MACE-MPA-0 (machine-learned potential) predicts that TiCu2MgO4 (C2/m, No. 12) has a volume per atom of 11.7 Å^3/atom.

GGA-PBE gives ordered Ge0.25Si0.75(100) surface (C2, No. 5) (H-capped slab of thickness 10.1 Å) an ionization potential of 4.24 eV.

PBE0@PBE predicts that ordered Mo0.5W0.5S2 (P-6m2, No. 187) has a calculated width of the largest electronic gap close to EF of 2.086 eV and a calculated energy gap between occupied and unoccupied states of 2.086 eV. When Mo0.5W0.5S2 (alloy, P63/mmc) is measured, the band gap is 1.4 eV (photoluminescence at ambient conditions).

HSE06 hybrid DFT predicts that Sc2Ge2S5 (P-3m1) has a calculated bandgap energy of 1.38 eV.

LAK gives a Bi atom occupying a Hf lattice site (BiHf) (4-fold site) in ordered HfSn0.5Si0.5O4 (I-4m2, No. 119) (1 in every 4 substituted) (remark: doubtful) a net spin magnetisation per cell of 0.111 Bohr magnetons and a highest spin magnetic moment among all atomic sites of 0.023 Bohr magnetons.

DFT-LDA gives GaInS3 (R3c, No. 161) (remark: doubtful: it includes the strain energy of another functional's geometry) a ΔHf of -0.68 eV per atom.

GGA-PBE gives a (001) slab of magnesium titanate (MgTiO3) (C2/m, No. 12) (17.8 Å thick film) a calculated smallest valence-to-conduction band gap at the same k-point of 2.180 eV. Measurements on bulk MgTiO3 (geikielite, R-3) find a band gap of 3.7 eV.

GGA-PBE predicts that NbYLa2O7 (Ama2, No. 40) has a directional harmonic mean hole mass ⟨1/mh*⟩⁻¹ of 1.717 m₀.

DFT-LDA gives GaLi2(010) surface (Cmcm, No. 63) (18.7 Å thick film) a N(E) within ~0.2 eV of EF of 0.352 states/eV per atom.

GGA-PBE gives MoTiSi2(010) surface (P2_1/m, No. 11) (4.0 Å thick film) (remark: doubtful: it includes the strain energy of another functional's geometry) a surface energy σ of 1.89 J m⁻².

GGA-PBEsol predicts that the (11-20) surface of ScZnAlO4 (R3m) (6.5 Å film) has an average nearest-neighbour interatomic distance of 1.875 Å, a slab thickness d between the centres of the outermost atoms of 5.425 Å and a minimum nearest-neighbour distance of 1.773 Å.

GGA-PBE predicts that Al2Sc2YN5 (C2/m, No. 12) has a volume per atom of 11.1 Å^3/atom.

GGA-PBE predicts that neutral Te on the Cd site (TeCd) in AlCd2AgTe4 (Pmm2, No. 25) (cell size N_atoms = 32) (remark: doubtful: the average over energy may be far from the value at the Fermi level itself, and can even change the other way) has a N(E) within ~0.4 eV of EF of 0.057 states/eV per atom.

r2SCAN meta-GGA gives NbSiC2 (P6_3mc, No. 186) a N(E) within ~0.2 eV of EF of 0.415 states/eV per atom.

AM05 gives a sheet of In5GaTe6 an electron affinity of 3.73 eV.

GGA-PBE predicts that α-titanium(0001) surface (6.9 Å thick film) has an electron work function of 4.41 eV. Experimentally, it has a work function of 4.45 eV ((0001) face).

RPBE+D3 predicts that Al4Cu(001) surface (Immm, No. 71) (21.1 Å thick film) (remark: doubtful: it includes the strain energy of another functional's geometry) has a surface energy σ of 1.17 J m⁻².

SevenNet-l3i5 (machine-learned potential) predicts that a neutral Al vacancy (VAl) in alpha-aluminium fluoride (R-3c, No. 167) (Al-rich case, periodic cell with 32 atoms) has a formation enthalpy of 17.44 eV.

optB88-vdW gives a sheet of Ge2RhVTe6 an electron work function of 5.12 eV.

vdW-DF-cx gives Cd substituting for In in Ba3In2O5F2 (I4/mmm) (1 in 4) (remark: doubtful) a net spin magnetisation per cell of 0.000 Bohr magnetons and a highest spin magnetic moment among all atomic sites of 0.000 Bohr magnetons.

HSE06@PBE predicts that AlBNAs(11-20) surface (R3m, No. 160) (8.1 Å thick film) has a calculated smallest valence-to-conduction band gap at the same k-point of 1.606 eV.

r2SCAN meta-GGA predicts that SnMg2S3(10-10) surface (P-3m1, No. 164) (6.6 Å thick film) has a surface energy σ of 0.48 J m⁻².

DFT-LDA predicts that ZnCo2Fe (P4/mmm, No. 123) has a net magnetization of 1.31 μB per atom.

r2SCAN meta-GGA predicts that a Sb atom occupying a Sn lattice site (SbSn) (site 2 of 2) in ordered Sn0.2Ge0.2Si0.6 (R3m, No. 160) (1 in every 6 substituted) (remark: doubtful) has a N(E) within ~0.4 eV of EF of 0.143 states/eV per atom.